{"formula": "HfO2", "sg": "P42/nmc", "case": "N substituting for O, under +1% of biaxial strain in the (001) plane, 12.5% N", "xc": "PBE", "computed largest eigenvalue gap in the neighborhood of the Fermi level [eV]": 2.881, "computed occupied-unoccupied gap [eV]": 0.995, "experiment": "undoped HfO2 (amorphous): band gap = 5.7 eV (electron energy loss spectroscopy)"}
{"formula": "GeSi2C2Sn", "sg": "Cm", "xc": "r2SCAN", "unit-cell parameter a [Å]": 11.43, "lattice parameter b [Å]": 3.481, "c lattice constant [Å]": 5.036, "ρ_calc [g/cc]": 4.946, "average nearest-neighbor distance ⟨dNN⟩ [Å]": 2.021, "angle between the a and c axes of the conventional cell [degrees]": 114.6}
{"formula": "Ge3Si3N8", "sg": "Imm2", "case": "Bi substitutional on Ge (BiGe) (4-fold site), 1 out of 6", "xc": "PBEsol", "remark": "doubtful", "total spin magnetic moment of the cell [Bohr magnetons]": 0.248, "largest local magnetic moment (spin contribution) [Bohr magnetons]": 0.046}
{"formula": "Ag2CdSn (010) surface", "sg": "P2_1/m", "case": "film thickness 9.6 Å", "xc": "PET-MAD-S 1.6 (machine-learned potential)", "surface energy γ [J/m²]": 0.64}
{"formula": "MgZn2O3 (010) surface", "sg": "Imm2", "case": "film thickness 19.6 Å", "xc": "PBE", "computed minimum direct energy gap [eV]": 1.539, "experiment": "MgZn2O3 (alloy, P63mc): band gap = 3.99 eV (film, optical transmission)"}
{"formula": "MnNiAgGa (110) surface", "sg": "P4mm", "case": "film thickness 4.0 Å", "xc": "PBE", "surface energy γ [J/m²]": 1.14}
{"formula": "PbSe", "sg": "Cmcm", "case": "free-standing 2D crystal, 2 layers thick", "xc": "rev-vdW-DF2", "average nearest-neighbor distance ⟨dNN⟩ [Å]": 2.830, "vertical height h between the lowest and highest atoms [Å]": 8.851, "average layer spacing d_avg [Å]": 6.013}
{"formula": "WC-type NbN (11-20) surface", "sg": "P-6m2", "case": "film thickness 8.8 Å", "xc": "PBEsol", "work function Φ [eV]": 4.15, "experiment": "NbN (phase not stated): work function = 3.92 eV"}